At the PBEsol level, Ag2FeCuP2O8 [P-4] (-1.5% uniaxial strain along [001]) shows a V/N of 13.0 Å3/atom.
According to rev-vdW-DF2, W2S3Se [No. 156] has a V/N of 18.9 Å3/atom.
According to PBEsol, LiScPdGe [No. 215] has a V/N of 16.0 Å3/atom.
At the PBEsol level, Au2Pb5 [No. 166] shows a V/N of 28.4 Å3/atom.
At the PBEsol+D3(BJ) level, InAl3PAs3 [No. 25] shows a V/N of 22.8 Å3/atom.
According to PBEsol, Cr2Te3 [No. 148] has a V/N of 23.7 Å3/atom. Experimentally, Cr2Te3 (P-31c) has a volume of 24.27 Å³/atom (diffraction).
According to PBEsol, Ti5Al2C3 MAX phase (+2% (11-20) biaxial strain) has a V/N of 13.3 Å3/atom.
At the LDA level, Pu4SeS3 [No. 221] (+2.4% (001) biaxial strain) shows a V/N of 21.9 Å3/atom.
At the r²SCAN level, Pd2AgSn [P4/mmm] shows a V/N of 16.9 Å3/atom.
According to MACE-MPA-0 (machine-learned potential), Sc4CoCu3 [No. 123] (-2.4% (001) biaxial strain) has a V/N of 16.3 Å3/atom.
At the r²SCAN level, Ta5Nb3Mn4In4 [No. 107] (pressure: 2.5 GPa) shows a V/N of 16.7 Å3/atom.
At the r²SCAN level, Ti3Nb2Ru3 [No. 65] shows a V/N of 15.4 Å3/atom.
At the r²SCAN level, Rb2Ge2PAs [P3m1] shows a V/N of 28.0 Å3/atom.
At the r2SCAN+D3(BJ) level, Sr2CdGeN [No. 11] (-1% (001) biaxial strain) shows a V/N of 24.2 Å3/atom.
At the PET-MAD-S 1.6+D3(BJ) (machine-learned potential) level, Mg2Cd3Se3Te2 [R3m] shows a V/N of 29.8 Å3/atom.
According to PBEsol, IrCo4Ni2 [No. 160] has a V/N of 11.2 Å3/atom.
At the PET-OMAD-S+D3(BJ) (machine-learned potential) level, AgCN [No. 160] (+1% (11-20) biaxial strain) (remark: doubtful: it relaxed to a cell whose proportions differ from the given one's by over 8%) shows a V/N of 16.1 Å3/atom.
At the PBEsol level, C [C2/m] shows a V/N of 6.1 Å3/atom. In experiments on C (Fd-3m), the volume is 5.67 Å³/atom (303 K, diffraction).
According to r2SCAN+rVV10, Sr2TeCl2 [No. 164] has a V/N of 31.7 Å3/atom.
At the r2SCAN+rVV10 level, SnZrVTe6 [No. 8] shows a V/N of 29.8 Å3/atom.
According to r2SCAN+D3(BJ), HfTa2Pt2S10 [No. 12] (+1.5% (001) biaxial strain) has a V/N of 20.3 Å3/atom.
At the vdW-DF-C09 level, AuBSe2 [No. 122] shows a V/N of 19.2 Å3/atom.
According to PBEsol, rocksalt SnTe [No. 225] has a V/N of 31.0 Å3/atom. Experiment gives it a volume of 31.45 Å³/atom (diffraction).
At the PBEsol level, MgGa2SnN4 [Fmm2] shows a V/N of 12.6 Å3/atom.